DFT results

compound, space group, system, method, remark, result, measured
CoNi₅, "P6̄2m, No. 189", -, GGA-PBEsol, -, density of states within about 0.2 eV of the Fermi level 1.488 states/eV per atom; spin polarisation near the Fermi level -78.76 %; shear modulus (Hill average) 95.48 GPa; Young's modulus (Hill average) 251.9 GPa; elastic constant C11 382.6 GPa; elastic constant C12 171.4 GPa, -
TaPd₄, "I4/m, No. 87", -, r2SCAN+rVV10, -, density of states within about 0.2 eV of the Fermi level 0.762 states/eV per atom, -
Y₅B, "R3̄m, No. 166", -, r²SCAN, -, density of states within about 0.2 eV of the Fermi level 1.499 states/eV per atom; elastic constant C11 42.41 GPa; elastic constant C12 52.54 GPa; elastic constant C13 21.92 GPa; elastic constant C33 78.29 GPa; elastic constant C44 14.68 GPa, -
TaSnS2Se2, P3m1, -, TASK, -, density of states within about 0.2 eV of the Fermi level 0.466 states/eV per atom, -
Ti2CuAl3, Pm, -, BLYP, -, density of states within about 0.2 eV of the Fermi level 0.548 states/eV per atom, -
Ba2SrNa, Cmmm, -, r²SCAN, -, "density of states within about 0.2 eV of the Fermi level 1.288 states/eV per atom; mean Fermi velocity 2.578 10⁵ m/s; Drude plasma energy (mean over directions) 2.575 eV; resistivity times mean free path, ρλ (mean over directions) 26.73 10⁻¹⁶ Ω m²", -
Ni₃SnN, "Pm3̄m, No. 221", -3% biaxial strain in the (111) plane, DFT-LDA, -, density of states within about 0.2 eV of the Fermi level 0.703 states/eV per atom, -
ordered NbSe₀.₇₅S₀.₂₅, "P6̄m2, No. 187", -, HSE, "doubtful: the average over energy may be far from the value at the Fermi level itself, and can even change the other way", density of states within about 0.2 eV of the Fermi level 0.406 states/eV per atom, -
Hf₂PtPd, "P4/mmm, No. 123", -, HSE, -, density of states within about 0.2 eV of the Fermi level 0.648 states/eV per atom; mean Fermi velocity 6.122 10⁵ m/s, -
PtAu₂Zn, "I4̄m2, No. 119", -, WC, -, density of states within about 0.2 eV of the Fermi level 0.250 states/eV per atom; mean Fermi velocity 10.40 10⁵ m/s, -
ordered CaGe₂As₀.₅P₁.₅, "Pm, No. 6", +2.25% shear strain between [010] and [001], rev-vdW-DF2, -, density of states within about 0.2 eV of the Fermi level 0.060 states/eV per atom; energy relative to the unstrained cell 1.976 meV/atom; shear stress 1.279 GPa, -
V₂B₃, "Cmcm, No. 63", -, r²SCAN, -, density of states within about 0.2 eV of the Fermi level 0.378 states/eV per atom, -
Ni3In2Ge, P6/mmm, on the lattice of Ni3In2Sn, HISS, -, density of states within about 0.2 eV of the Fermi level 0.235 states/eV per atom; spin polarisation near the Fermi level 10.05 %; largest spin moment on one atom 0.309 μB, -
Pt6AuSb, Fm-3m, -, r²SCAN, -, density of states within about 0.2 eV of the Fermi level 0.813 states/eV per atom, -
LaPd₂GeSi, "I4mm, No. 107", on the lattice of LaCu2GeSi, HSE, -, density of states within about 0.2 eV of the Fermi level 0.413 states/eV per atom, -
ordered TiSSe₀.₅Te₀.₅, "P3m1, No. 156", -, rVV10, -, density of states within about 0.2 eV of the Fermi level 0.369 states/eV per atom, -
Ca2PtAuN, P4/mmm, -, BLYP, -, density of states within about 0.2 eV of the Fermi level 0.500 states/eV per atom, -
CuSnPTe, "R3m, No. 160", -, r²SCAN, -, density of states within about 0.2 eV of the Fermi level 0.209 states/eV per atom; mean Fermi velocity 4.075 10⁵ m/s, -
Co2FeSi, Fm-3m, +2.25% biaxial strain in the (001) plane, DFT-LDA, -, "density of states within about 0.2 eV of the Fermi level 1.345 states/eV per atom; mean Fermi velocity 2.009 10⁵ m/s; spin polarisation near the Fermi level -65.89 %; largest spin moment on one atom 2.464 μB; energy relative to the unstrained cell 4.014 meV/atom; mean in-plane stress, positive in tension 3.661 GPa", "unstrained Co2FeSi (L2_1 full Heusler, Fm-3m): ordered moment = 2.6 μB (for Fe, 300 K, XMCD at L2)"
BePbGe₂P₄, "I4̄, No. 82", on the lattice of BeCdGe2P4, r2SCAN+D3(BJ), -, density of states within about 0.2 eV of the Fermi level 0.456 states/eV per atom, -
BaHg₂, "Imma, No. 74", on the lattice of BaIn2, GGA-PBEsol, -, density of states within about 0.2 eV of the Fermi level 0.742 states/eV per atom, -
ZrCuGe₂, "P4/nmm, No. 129", -, GGA-PBEsol, -, density of states within about 0.2 eV of the Fermi level 0.419 states/eV per atom, -
NbV2C, Cmcm, -, r²SCAN, -, density of states within about 0.2 eV of the Fermi level 0.452 states/eV per atom, -
Sc₃AgAl₂, "P4/mmm, No. 123", on the lattice of Sc3CuAl2, HSE, -, density of states within about 0.2 eV of the Fermi level 0.446 states/eV per atom, -